Calculated properties

PET-OMat-S (machine-learned potential) predicts that PtNiGe (P3m1) has a bulk modulus B0 of 144 GPa.
HSE06 predicts that trigonal Cd2FeClBr5 (P3m1) (-2.25% biaxial strain in the (0001) plane) has a highest spin moment of any atom of 3.681 Bohr magnetons.
PBE gives orthorhombic ordered PbHf0.5Ti0.5O3 (Pmm2) (-0.5% biaxial strain in the (001) plane) a calculated electronic band gap of 2.4 eV.
MACE-MPA-0 (machine-learned potential) predicts that cubic Ni2InSn (Fm-3m) (remark: without LO-TO splitting) has a top zone-centre optical mode of 146 cm^-1.
SevenNet-0 (machine-learned potential) gives orthorhombic Ba2TiPbO6 (Amm2) a wavenumber of the lowest-lying optical phonon at the Brillouin zone centre (negative if imaginary) of 69.31 cm^-1.
PBE predicts that orthorhombic ordered Ga0.5Al0.5N (Pmn21) (+1.2% uniaxial strain along [100]) has a conduction-band effective mass of 0.24 mₑ.
LDA predicts that monoclinic MnVS3 (C2) (on the lattice of MnPS3) has a highest spin moment of any atom of 2.818 Bohr magnetons.
Stillinger-Weber (force field) gives Zn4SSe2Te (I-4) (+0.75% uniaxial strain along [100]) a V/N of 24 Å3/atom.
PBEsol gives NiCu5 (C2/m) (+1% biaxial strain in the (001) plane) (remark: doubtful) an average in-plane stress (σxx + σyy)/2 (tensile > 0) of 3.194 GPa.
optB88-vdW predicts that SbScSe2Te (R3m) has a calculated min. direct gap of 0.676 eV.
MACE-MPA-0 (machine-learned potential) predicts that CaMgMn2Bi4 (Pmm2) has a heat of formation of -0.1 eV per atom.
LDA predicts that trigonal ordered In0.5Ga0.5Se0.75Te0.25 (P3m1) (remark: doubtful: it includes the strain energy of another functional's geometry) has a heat of formation of -0.4 eV per atom.
PBEsol predicts that monoclinic CoNiGeSi (Pm) (+4.5% shear strain between [001] and [010]) has a ⟨dNN⟩ of 2.280 Å, a min. Si–1NN distance of 2.239 Å and a largest Si–ligand distance in the first coordination shell of 2.830 Å.
PBE+D3(BJ) gives monoclinic Se (selenium) (C2/m) an energy difference ΔE with respect to the P3121 phase of 98.41 meV per atom.
MACE-MPA-0 (machine-learned potential) predicts that Li2TaVO6 (R3) (on the lattice of Li2TaNbO6) (remark: without LO-TO splitting) has a top zone-centre optical mode of 861 cm^-1.
PBE predicts that rhombohedral TiBiFe2O6 (R3) (at 6 GPa) has a V/N of 11 Å3/atom.
In the lab, WP2 (Cmc21) shows a volume of 14.64 Å³/atom (diffraction). PBE gives hexagonal WP2 (tungsten diphosphide) (P63/mmc) a V/N of 17 Å3/atom.
Measurements on PbZrO3 (Amm2) find a = 4.134, b = 5.89, c = 5.897 Å (diffraction, on the paper's own axes). Measurements on unstrained PbZrO3 (Pbam) find a density of 8.3 g/cm³. PBE predicts that orthorhombic PbZrO3 (lead zirconate) (Amm2) (-2% biaxial strain in the (001) plane) has a unit-cell edge length a of 4.082 Å, a b-axis length of 5.808 Å, a cell parameter along the c axis of 6.197 Å, a ρ of 7.832 g/cc, a ⟨dNN⟩ of 2.101 Å and a min. Zr–1NN distance of 2.016 Å.
PBE+U gives monoclinic ordered K0.25Li0.75FeF3 (Pm) a V/N of 12 Å3/atom.
PBEsol gives rhombohedral ordered Al1.5Ga0.5O3 (R3) a V/N of 9 Å3/atom.
PBE predicts that Al3P2As (Cm) has a ρ of 2.769 g/cc, a ⟨dNN⟩ of 2.400 Å, a unit-cell edge length a of 6.839 Å, a b-axis length of 11.85 Å, a cell parameter along the c axis of 6.840 Å and a lattice parameter β (conventional cell) of 109.5 °.
PBEsol predicts that tetragonal Mn2NiZn (P4/mmm) has a unit-cell edge length a of 2.898 Å, a cell parameter along the c axis of 5.872 Å, a ρ of 7.880 g/cc and a ⟨dNN⟩ of 2.500 Å.
PBE+D3(BJ) gives tetragonal Ti2CS2 (I4/mmm) (on the lattice of Hf2CS2) (remark: doubtful) a density of states within about 0.2 eV of the Fermi energy of 0.381 states/eV per atom.
HSE06@PBE gives Al2AsP (P3m1) (+3% biaxial strain in the (10-10) plane) a calculated electronic band gap of 2.0 eV.
LDA predicts that cubic Ti4PdPt3Sn4 (P-43m) (on the lattice of Ti4PdPt3Ge4) has a direction-averaged hole mass mh (harmonic mean) of 0.753 mₑ.
In experiments on unstrained LiBiO3 (Pccn), the optical gap is 1.8 eV (diffuse reflectance). PBE gives rhombohedral LiBiO3 (lithium bismuthate) (R-3c) (on the lattice of LiNbO3) a calculated electronic band gap of 1.1 eV.
PET-OMat-S (machine-learned potential) gives tetragonal LuNbO4 (lutetium niobate) (P-4m2) (at 12 GPa) a V/N of 11 Å3/atom.
optB88-vdW predicts that monoclinic TaV2ReS8 (P2/m) has a V/N of 18 Å3/atom.
PBEsol gives trigonal IrAl (P3m1) (-1% biaxial strain in the (0001) plane) a calculated electronic band gap of 0.0 eV.
PBEsol predicts that Cd2HgZn3Se6 (P3m1) has a unit-cell edge length a of 4.135 Å, a cell parameter along the c axis of 20.57 Å, a ρ of 5.972 g/cc and a ⟨dNN⟩ of 2.517 Å.
LDA gives tetragonal Ge2SnMgO4 (P4mm) (at 3 GPa) a V/N of 13 Å3/atom.
PBEsol predicts that BaCaHf2O6 (Amm2) has a ρ of 7.569 g/cc, a ⟨dNN⟩ of 2.143 Å, a unit-cell edge length a of 4.097 Å, a b-axis length of 8.127 Å, a cell parameter along the c axis of 8.307 Å and a Hf-site bond length averaged over the 5 nearest neighbours of 2.051 Å.